According to HSE06, ZrCdSi2O7 (C2, No. 5) (uniaxially strained by -4.5% along [100]) has a theoretical smallest valence-to-conduction band gap at the same k-point of 5.667 eV, a direction-averaged hole mass mh (harmonic mean) of 2.041 m₀, a strain energy Es of 15.71 meV per atom and an axial stress under uniaxial loading (tensile positive) of -8.823 GPa.
According to r²SCAN+D3(BJ), C6H4BrNO2 (P-1) (at 1.5 GPa) has a theoretical smallest valence-to-conduction band gap at the same k-point of 3.343 eV.
At the evGW@r²SCAN level, LiIn3Sb2Te2 (P-4m2) shows a theoretical smallest valence-to-conduction band gap at the same k-point of 1.072 eV.
As measured, Lu2Si2O7 (C2/m) at ambient pressure has an optical gap of 7.15 eV (10 K, exciton peak in synchrotron VUV luminescence excitation). At the HSE06 level, Lu2Si2O7 (C2/m) (at 4.5 GPa) shows a theoretical smallest valence-to-conduction band gap at the same k-point of 6.610 eV and a direction-averaged hole mass mh (harmonic mean) of 2.392 m₀.
At the B1WC level, SnHgSe (R3m, No. 160) shows a theoretical smallest valence-to-conduction band gap at the same k-point of 1.936 eV.
According to GW (G0W0@PBE), C4H6O2 (P21/c, No. 14) (at a pressure of 1.5 GPa) has a theoretical smallest valence-to-conduction band gap at the same k-point of 8.431 eV.
According to HSE06, Cs2GeClBr3 (Immm, No. 71) has a theoretical smallest valence-to-conduction band gap at the same k-point of 1.889 eV and a median energy of optical transitions of 6.431 eV.
At the HSE06 level, Al2Mg3SiO8 (Cm, No. 8) (+0.5% (010) biaxial strain) shows a theoretical smallest valence-to-conduction band gap at the same k-point of 5.418 eV.
According to HSE06, HfGa2MgO6 (R3, No. 146) has a theoretical smallest valence-to-conduction band gap at the same k-point of 5.498 eV.
According to PBEsol, SrIn2SnO6 (R-3) has a theoretical smallest valence-to-conduction band gap at the same k-point of 2.372 eV.
At the r²SCAN+D3(BJ) level, CaS2C2O6F6 (R-3, No. 148) shows a theoretical smallest valence-to-conduction band gap at the same k-point of 7.635 eV.
According to HSE06+D3(BJ), C6H13ClN2 (Cmc21, No. 36) has a theoretical smallest valence-to-conduction band gap at the same k-point of 6.199 eV.
According to PBEsol, Sn2HfPbO6 (P4mm) has a theoretical smallest valence-to-conduction band gap at the same k-point of 2.297 eV.
According to HSE06, Zn5MgS4Te2 (R3, No. 146) has a theoretical smallest valence-to-conduction band gap at the same k-point of 2.445 eV and a median energy of optical transitions of 6.723 eV.
At the HSE06 level, Mg2Ge5ZnO8 (P4mm) (at 1.5 GPa) shows a theoretical smallest valence-to-conduction band gap at the same k-point of 1.931 eV and a median energy of optical transitions of 6.815 eV.
According to optB88-vdW, PbInTlCaCl6 (R3, No. 146) has a theoretical smallest valence-to-conduction band gap at the same k-point of 3.577 eV.
At the HSE06+D3(BJ) level, C10H4Cl5NO2S (P-1, No. 2) (uniaxially strained by -1% along [001]) shows a theoretical smallest valence-to-conduction band gap at the same k-point of 3.342 eV, a strain energy Es of 0.003 meV per atom and an axial stress under uniaxial loading (tensile positive) of -0.112 GPa.
According to SCAN, BiGaPt2Hf2 (P-4m2, No. 115) has a theoretical smallest valence-to-conduction band gap at the same k-point of 0.758 eV.
According to HSE06, Y2O2Te (I4/mmm) (+2% biaxial strain in the (110) plane, other dimensions held) has a theoretical smallest valence-to-conduction band gap at the same k-point of 2.894 eV and a direction-averaged hole mass mh (harmonic mean) of 0.422 m₀.
According to HSE06+D3(BJ), Sb2Si3S9 (P63/m, No. 176) (-1% (0001) biaxial strain) has a theoretical smallest valence-to-conduction band gap at the same k-point of 2.868 eV.
At the optB88-vdW level, thiocarbamide (CH4N2S) (P21/c, No. 14) shows a theoretical smallest valence-to-conduction band gap at the same k-point of 4.344 eV.
At the r²SCAN level, Ag2PbC2O6 (P-3, No. 147) shows a theoretical smallest valence-to-conduction band gap at the same k-point of 3.291 eV.
According to HSE06, Pb4SnSe2Te3 (R3m) (at 4 GPa) has a theoretical smallest valence-to-conduction band gap at the same k-point of 0.501 eV.
At the LAK level, Ag2GeSTe2 (Cmc21, No. 36) shows a theoretical smallest valence-to-conduction band gap at the same k-point of 0.520 eV.